Computed values

PET-OMat-S (machine-learned potential) gives Ir2Pd in #139 ((001)-plane biaxial strain: +1.6%) (remark: without LO-TO splitting) a maximum zone-center phonon frequency (no LO-TO splitting) of 187 1/cm.
PET-OMat-S (machine-learned potential) gives HfTi2Si2 in I4/mmm a V/N of 16.5 Å³ per atom.
B3LYP predicts that LuNbO4 (lutetium niobate) in #115 has a calculated band gap of 3.34 eV.
DFT-LDA gives MnPb in #221 a net spin moment of 1.80 μB/atom.
DFT (PBEsol) predicts that KAg3Se2 in #12 ((010)-plane biaxial strain: +2.4%) (remark: doubtful) has a density of states N(E) averaged over approximately EF ± 0.4 eV of 0.061 states/eV per atom.
DFT (PBE) predicts that GaBSb2 in #115 has a ρ of 5.660 g/cc, an average nearest-neighbour interatomic distance of 2.437 Å, an a-axis length of 4.027 Å, a cell parameter along the c axis of 5.861 Å and an avg. NN distance at the B site (4 neighbors) of 2.378 Å.
rev-vdW-DF2 predicts that ScGe2SbTe5 in #156 ((0001)-plane biaxial strain: +1%) has a (0001) out-of-plane strain of -0.800 %.
GW (G₀W₀@PBE) gives fluorite cadmium fluoride in #225 ((111)-plane biaxial strain: -2%) a calculated band gap of 5.37 eV. In the lab, unstrained CdF2 (Fm-3m) shows an optical gap of 8.0 eV (reflection spectroscopy).
vdW-DF-cx predicts that SnGe in #44 (+2% axial strain in the [010] direction) has a V/N of 29.5 Å³ per atom.
DFT (PBE) gives TaBi2VO10 in #38 (with the lattice vectors of TaNb2VO10) a calculated minimum vertical band gap of 0.277 eV.
DFT (PBEsol) predicts that AgIn4AuSn4 in #5 ((010)-plane biaxial strain: +2.4%) has an a-axis length of 6.579 Å, a unit-cell parameter b of 11.46 Å, a cell parameter along the c axis of 6.516 Å, a ρ of 8.374 g/cc, an average nearest-neighbour interatomic distance of 2.837 Å and a minimum first-shell coordination distance d_min of Ag of 2.838 Å.
PET-MAD-S 1.6 (machine-learned potential) predicts that GaSb in Immm has a Voigt–Reuss–Hill shear modulus of 25.02 GPa, an E_Hill of 65.70 GPa and an E − EZB of 323.8 meV atom⁻¹. Experiment gives GaSb (F-43m) a shear modulus of 34 GPa (polycrystal, 298 K) and a Young's modulus of 85 GPa (polycrystal, 298 K).
DFT (PBE) gives LiLa2RuO6 in #14 (+1.5% axial strain in the [010] direction) (remark: not the ground state) a largest atomic spin magnetic moment of 1.474 μ_B, an energy relative to the unstrained structure of 0.652 meV atom⁻¹ and a tension-positive uniaxial stress of 1.085 GPa. When unstrained LiLa2RuO6 (P21/c) is measured, the ordered moment is 2.2 μB (powder, for Ru, neutron diffraction).
r2SCAN meta-GGA predicts that Zn2SSe in #156 ((0001)-plane biaxial strain: +2.25%) has an a-axis length of 3.990 Å, a cell parameter along the c axis of 6.331 Å, a ρ of 4.599 g/cc, an average nearest-neighbour interatomic distance of 2.385 Å, a minimum first-shell coordination distance d_min of Zn of 2.341 Å and a maximum first-shell bond length around zinc of 2.464 Å.
DFT (PBEsol) gives FeCoPd2 in #216 a net spin moment of 1.36 μB/atom.
GFN1-xTB (tight binding) predicts that In3GaP4 in P-4m2 (+1.6% biaxial strain in the (001) plane, other dimensions held) (remark: without LO-TO splitting) has a maximum zone-center phonon frequency (no LO-TO splitting) of 342 1/cm.
PET-MAD-S 1.6 (machine-learned potential) gives InGaP2 in #156 (remark: without LO-TO splitting) a maximum zone-center phonon frequency (no LO-TO splitting) of 352 1/cm. In the lab, InGaP2 (alloy, F-43m) shows a highest zone-centre phonon of 372 cm⁻¹ (infrared transmission).
DFT (PBEsol) predicts that AlNbO4 (aluminum niobate) in #4 has a calculated band gap of 2.49 eV.
PBE+D3(BJ) predicts that InTe in R3m (on the lattice of InSe) (remark: without LO-TO splitting) has a maximum zone-center phonon frequency (no LO-TO splitting) of 235 1/cm.
DFT-LDA predicts that InN (indium nitride) (remark: doubtful) has a Voigt–Reuss–Hill shear modulus of 55.62 GPa, an E_Hill of 147.9 GPa, a c11 of 225.6 GPa, a c12 of 115.0 GPa, a c13 of 94.92 GPa and a c33 of 239.1 GPa. In the lab, it shows a C12 of 104 GPa (298 K). In the lab, InN (P63mc) shows a C11 of 225 GPa (film, grazing-incidence inelastic x-ray scattering), a C13 of 108 GPa (film, grazing-incidence inelastic x-ray scattering) and a C33 of 265 GPa (film, grazing-incidence inelastic x-ray scattering).
rev-vdW-DF2 predicts that LaIrP in #109 ((110)-plane biaxial strain: -2.25%) has a minimum optical phonon frequency ω_min at the Γ point (imaginary modes negative) of 77.95 1/cm.
DFT-LDA gives Ge3Sn in P-4m2 a density of states N(E) averaged over approximately EF ± 0.2 eV of 0.055 states/eV per atom.
r2SCAN meta-GGA predicts that GeSi7 in Pm (+4.5% shear strain between [010] and [100]) (remark: without LO-TO splitting) has a maximum zone-center phonon frequency (no LO-TO splitting) of 509 1/cm.
LAK gives PbPd3S4 in #47 (remark: doubtful: it includes the strain energy of another functional's geometry) a heat of formation of -0.36 eV atom⁻¹.
PET-OMat-S (machine-learned potential) gives BeSe in Fm-3m a V/N of 14.9 Å³ per atom.
MACE-MPA-0 (machine-learned potential) predicts that Ba2PbWO6 in #87 has a minimum optical phonon frequency ω_min at the Γ point (imaginary modes negative) of -67.79 1/cm.
MACE-MPA-0 (machine-learned potential) gives CuPt-ordered GaAlAs2 in R3m (-4.5% uniaxial strain along [0001], other dimensions held) (remark: without LO-TO splitting) a maximum zone-center phonon frequency (no LO-TO splitting) of 353 1/cm.
DFT (PBE) predicts that HfZr5N6 in #187 has a V/N of 12.0 Å³ per atom.
r2SCAN meta-GGA gives RuWO5 in #38 a density of states at the Fermi level of 0.227 states/eV per atom.
PET-OMAD-S (machine-learned potential) gives NbWAsP3 in Cm (at 8 GPa) a V/N of 14.9 Å³ per atom.
DFT (PBEsol) gives Rb4HCl3 in #123 (remark: without LO-TO splitting) a maximum zone-center phonon frequency (no LO-TO splitting) of 536 1/cm.
DFT (PBE) predicts that GeSi6C7 in #160 has a V/N of 10.7 Å³ per atom.